We ran PBEsol on AgCu2In (Ama2, #40) and found that its bulk modulus B is 118 GPa.

When Ni2GeO4 (nickel germanate) (Fd-3m, #227) (under 16 GPa pressure) is calculated with PET-OMat-S (machine-learned potential), the V/N is 10 Å³ per atom.

We ran HSE06+BSE on BSiSbN4 (R3, #146) and found that its lowest direct exciton binding energy is 0.733 eV, its lowest dipole-allowed exciton energy is 3.573 eV and its n(589 nm) with excitonic effects is 2.141.

When NiAs-type titanium monoselenide ((11-20) biaxial strain, ε = -1%) is calculated with r2SCAN+rVV10, the V/N is 17 Å³ per atom. Experiment gives unstrained TiSe (P63/mmc) a volume of 17.06 Å³/atom (diffraction).

When HfNbCN (I4_1md, #109) is calculated with PBEsol, the bulk modulus B is 288 GPa.

We ran OFR2 on Hf2ZrTaTi8 (C2/m, #12) and found that its electronic density of states near the Fermi level (within about 0.4 eV) is 1.142 states/eV per atom.

When CaRhAl4Si2 (P4/mmm, #123) (keeping the SrRhAl4Si2 lattice) is calculated with PBEsol, the ρab (phonon-limited, 300 K) is 22.46 μΩ-cm, the phonon contribution to the c-axis resistivity at 300 K is 40.07 μΩ-cm, the e-ph coupling constant is 0.306 and the electronic mean free path at T = 300 K is 10.57 nm.

When MgHfCu4Zn2 (P4/mmm, #123) is calculated with MACE-MPA-0 (machine-learned potential), the elastic modulus C44 is 57.76 GPa, the ν_VRH is 0.350, the longitudinal sound speed in the polycrystalline material is 4.189 km s⁻¹, the speed of sound (shear waves, polycrystal) is 2.014 km s⁻¹ and the Debye temperature from elastic constants is 276.7 K.

When SnTe2 (tin ditelluride) (P-3m1, #164) is calculated with r2SCAN+rVV10 (remark: without LO-TO splitting), the highest phonon wavenumber at q = 0 (without LO–TO splitting) is 161 1/cm.

We ran PBEsol on CaZn2GaAl (Imm2, #44) and found that its ΔHf is -0.3 eV per atom.

We ran r2SCAN+D3(BJ) on InGa2S2Se (Cm, #8) and found that its calculated electronic band gap is 1.7 eV.

When CsKH2S2 (Pm, #6) is calculated with G0W0+BSE, the lowest direct exciton binding energy is 0.792 eV, the lowest dipole-allowed exciton energy is 4.985 eV and the n(589 nm) with excitonic effects is 1.741.

We ran PBEsol+D3 on InAl3P3As (Pmm2) and found that its calculated electronic band gap is 1.3 eV.

We ran HSE06 on Ti5Pd (P4/mmm, #123) and found that its electronic density of states near the Fermi level (within about 0.2 eV) is 0.697 states/eV per atom, its GH is 66.65 GPa, its isotropic Young's modulus in the Voigt–Reuss–Hill (VRH) scheme is 171.6 GPa, its elastic modulus C11 is 246.5 GPa, its elastic modulus C12 is 51.60 GPa and its elastic modulus C13 is 105.8 GPa.

We ran r²SCAN on Ti2MoSi6 (C222) and found that its ΔHf is -0.5 eV per atom.

When Al5N2P3 (R3m, #160) is calculated with PBEsol, the lowest q = 0 optical phonon frequency ν_opt (minus sign if imaginary) is 67.21 1/cm.